Calculated properties

Crystal	Space group	System	expt.	Method	Result
tetragonal Al2PSb	P-4m2	-	-	PBE+D3	cell volume per atom 25 Å3/atom
BN	-	ultrathin sheet, under an in-plane biaxial strain of +1.5%	-	DFT (PBEsol)	electron affinity χ 1.4 eV
monoclinic potassium silver chloride KAgCl2	Cm	-	-	DFT (PBEsol)	mean K-site bond distance (CN = 4) 2.923 Å
Li2YTe2F	Cmmm	-	-	DFT (PBE)	direction-averaged hole mass mh (harmonic mean) 0.482 m₀
LuPtSn	P-62m	-	-	DFT (PBEsol)	mean density of states in a window of roughly ±0.2 eV centred on EF 0.349 states/eV per atom
PtNiGeSi	Pmn21	+1.6% biaxial strain in the (100) plane	-	DFT (PBE)	unit-cell edge length a 3.500 Å; b 5.599 Å; length of lattice vector c 6.070 Å; ρ 9.898 g/cc; average distance from each atom to its closest neighbor 2.403 Å; shortest Ni–neighbor distance in the first coordination shell 2.444 Å
tetragonal PdCoNi intermetallic	I4mm	-	-	DFT (PBEsol)	mean density of states in a window of roughly ±0.2 eV centred on EF 1.276 states/eV per atom; average Fermi velocity 1.866 10⁵ m/s; spin polarisation in the vicinity of the Fermi level -79.40 %; maximum spin magnetic moment on a single atom 1.908 Bohr magnetons
InGaPAs	P3m1	+0.75% uniaxial strain along [0001]	-	DFT (PBEsol)	lowest zone-center optical phonon frequency (negative if imaginary) 52.94 cm^-1
InAl3N4	Pmn21	-	-	HSE06@PBE	calculated Eg (direct) 3.278 eV
wurtzite GaSb	P63mc	-	-	DFT (PBEsol)	energy per atom referenced to the R-3m structure -262.8 meV/atom
BiSbSnTe4	-	ultrathin sheet	-	DFT-LDA	electron affinity χ 4.6 eV
hcp Al	P63/mmc	-	-	RPBE	mean density of states in a window of roughly ±0.2 eV centred on EF 0.430 states/eV per atom; average Fermi velocity 14.68 10⁵ m/s
MoNbSi2	R-3m	-	-	r2SCAN meta-GGA	mean density of states in a window of roughly ±0.2 eV centred on EF 0.821 states/eV per atom; average Fermi velocity 4.144 10⁵ m/s
hexagonal Ge3Si3Y10	P-62m	under uniaxial strain of -2.25% in the [0001] direction	-	PET-OMAD-S (machine-learned potential)	E(ε) − E(0) 3.684 meV/atom; stress along the uniaxial loading direction (positive for tension) -2.189 GPa
orthorhombic Se3Sn2Te	Pmn21	-	-	PBE+D3(BJ)	cell volume per atom 28 Å3/atom
orthorhombic lithium aluminum titanium oxide LiAlTi2O6	Pmm2	-	-	HSE06 hybrid DFT	calculated Eg (direct) 4.824 eV
L21 Fe2SnTi	-	under biaxial strain of -1% in the (001) plane	unstrained Fe2SnTi (Fm-3m): volume 13.96 Å³/atom (diffraction)	CHGNet 0.3.0 (machine-learned potential)	cell volume per atom 14 Å3/atom
tetragonal hafnium cobalt silicide HfCo2Si2	I4/mmm	-	-	DFT (PBEsol)	cell volume per atom 13 Å3/atom
rhombohedral titanium tantalum carbide TiTaC2	R-3m	under biaxial strain of -3% in the (0001) plane	-	DFT (PBEsol)	mean density of states in a window of roughly ±0.2 eV centred on EF 0.291 states/eV per atom; average Fermi velocity 6.972 10⁵ m/s; E(ε) − E(0) 39.37 meV/atom; mean in-plane stress σ∥ (positive = tensile) -20.79 GPa
TiWO5	I4mm	-	-	DFT (PBEsol)	cell volume per atom 17 Å3/atom
half-Heusler LuNiSb	F-43m	-	volume 20.04 Å³/atom (diffraction)	r2SCAN meta-GGA	cell volume per atom 20 Å3/atom
trigonal hafnium titanium nitride HfTiN2	P-3m1	-	-	r2SCAN meta-GGA	cell volume per atom 11 Å3/atom
rhombohedral sodium molybdenum selenide NaMo6Se8	R-3	under biaxial strain of +2.4% in the (0001) plane	unstrained NaMo6Se8 (R-3): volume 20.66 Å³/atom (300 K, diffraction)	DFT (PBEsol)	cell volume per atom 21 Å3/atom
cubic BaCaNbO6Y	F-43m	-	-	vdW-DF	calculated band gap 3.0 eV